Simulation summary

At the DFT (PBEsol) level, cubic GaN shows a Vickers hardness (empirical estimate) of 16.14 GPa, a longitudinal speed of sound in a polycrystal of 7.355 km/s, a transverse speed of sound in a polycrystal of 4.180 km/s and an elastic Debye temperature of 615.4 K. When it is measured, the Knoop hardness is 1830 kgf/mm², or 17.95 GPa (zincblende). When GaN (P63mc) is measured, the transverse speed of sound is 4.44 km/s (from the single-crystal elastic constants) and the Debye temperature is 600 K (298 K). When GaN (wurtzite, P63mc) is measured, the longitudinal speed of sound is 8 km/s.